Calculated properties

Calculations on the (112) surface of Hf2Ge (I4/mcm) with GGA-PBEsol yield a surface energy of 2.18 J/m2.
Calculations on Mg2Cu3Zn (P-3m1) with r2SCAN+rVV10 yield a shear modulus of 39 GPa and a Young's modulus of 104 GPa.
With r2SCAN+rVV10, we obtain for the (11-20) surface of NaGeN (P63mc) a surface energy of 0.95 J/m2.
Calculations on a (31-1) slab of Hf2Se3 (Cc) with r²SCAN yield a surface energy of 0.72 J/m2.
With r²SCAN, we obtain for a neutral N vacancy (V_N) in Ti3GaN (Cmcm) a change of the net moment by a vacancy of 0.00 μB.
With r²SCAN, we obtain for a (001) slab of Mg2IrAg (P4/mmm) an adsorption energy of O by r2SCAN of -0.892 eV, an adsorption energy of OOH by r2SCAN of 2.33 eV and an adsorption energy of O less that of OOH by r2SCAN of -3.22 eV.
With r²SCAN, we obtain for a (110) slab of Tl2MgSnS4 (I-42m) an ionization potential of 5.06 eV.
With HSE06+D3, we obtain for Sr2Bi2O2Te3 (C2/m) a magnetic moment of 0.00 μB/atom.
In experiments on Dy2O3 (Ia-3), the volume is 15.01 Å³/atom (diffraction). Calculations on monoclinic Dy2O3 (C2/m) with r²SCAN yield a volume of 13.7 Å³/atom.
Calculations on the (100) surface of Ho5Os2Te2 (Cmce) with r²SCAN yield a surface energy of 0.31 J/m2.
Calculations on MoNiP2 (P6_3/mmc) with r²SCAN yield a volume of 13.4 Å³/atom.
Calculations on InVO4 (Cmcm) with r2SCAN (on a learned potential's structures, which DFT didn't relax again where its forces were small, with any size correction from that potential's own relaxations) yield a migration barrier for interstitial Cu along the easiest path of 1.341 eV.
Calculations on the (011) surface of Ta2Ni7 (C2/m) (no spin) with r²SCAN yield a work function of 4.40 eV.
Calculations on MgGeAs2 (I-42d) with r2SCAN+rVV10 yield a share of the equilibrium shape on {001} of 0.0 %.
With r2SCAN+U, we obtain for UTa2O7 (Imma) a largest atomic moment of 1.61 μB, a magnetisation of 0.00 T and a lead of parallel spins over the best other order of -8 meV per magnetic atom.
With r2SCAN+rVV10, we obtain for a neutral Cu vacancy (V_Cu) in Li4CuAgGe2 (I-42d) (Cu-rich) a formation energy of 0.95 eV.
Calculations on HfZrO4 (P2_1/c) with r²SCAN yield an electronic permittivity by r2SCAN of 4.52.
With r²SCAN, we obtain for GdYCu4 (Imm2) a volume of 17.8 Å³/atom.
Calculations on a (100) slab of Hf3Ge2 (P4/mbm) with r²SCAN (remark: on (100), with the saddle 1.07 eV below the gas) yield a barrier to splitting gaseous H2O in r2SCAN of 0.00 eV.
Calculations on the (010) surface of Co8PdGe8Te7 (P1) (no spin) with r²SCAN (remark: may be polar) yield a surface energy of 0.82 J/m2.
Calculations on a (110) slab of SrNi4Zn8 (I4/mmm) (slab: large) with RPBE (remark: relaxed again to a volume 8% larger than its try's) yield an adsorption energy of H by RPBE of -0.67 eV, an adsorption energy of CO by RPBE of -2.15 eV and an adsorption energy of H less that of CO by RPBE of 1.48 eV.
Calculations on Ca3Al2TiSi3O13F2 (Cc) with HSE yield a calculated band gap of 5.17 eV.
Calculations on Sm16WZn7Sb32 (I-42m) with r2SCAN+rVV10 yield a shear modulus of 37 GPa and a Young's modulus of 93 GPa.
With r²SCAN, we obtain for Th2Pt2Au (P4/mbm) a calculated band gap of 0.00 eV.
Calculations on a (11-21) slab of Ni3N (P6_322) with RPA, on RPBE's structures yield an adsorption energy of CO in the RPA of -1.54 eV.
With r²SCAN, we obtain for KBiO2 (C2/c) an electronic permittivity by r2SCAN of 3.94.
With r²SCAN, we obtain for Rb2Ta15O32 (R-3) a largest atomic moment of 0.06 μB, a magnetisation of 0.02 T, a size of the spin polarisation at Fermi level of 99 % and a lead of parallel spins over the best other order of 9 meV per magnetic atom.
With HSEsol, we obtain for Cs8Sm7ScGe8Se32 (P1) (remark: 4f levels left out) a calculated band gap with spin-orbit coupling of 2.43 eV.
With r²SCAN, we obtain for CsBiSiS4 (P21/c) an electronic permittivity by r2SCAN of 4.92.
With r2SCAN+rVV10, we obtain for NaNbO2F2 (P21/c) (remark: or more) an electron mass in the heaviest direction of 50 mₑ and a hole mass in the heaviest direction of 50 mₑ.
With HSE06+D3, we obtain for HfGeTe4 (Cmc2_1) a formation energy of -0.57 eV/atom.
Calculations on a (113) slab of ScNiGa5 (P4/mmm) (non-spin-polarized) with r²SCAN yield a surface energy of 1.06 J/m2.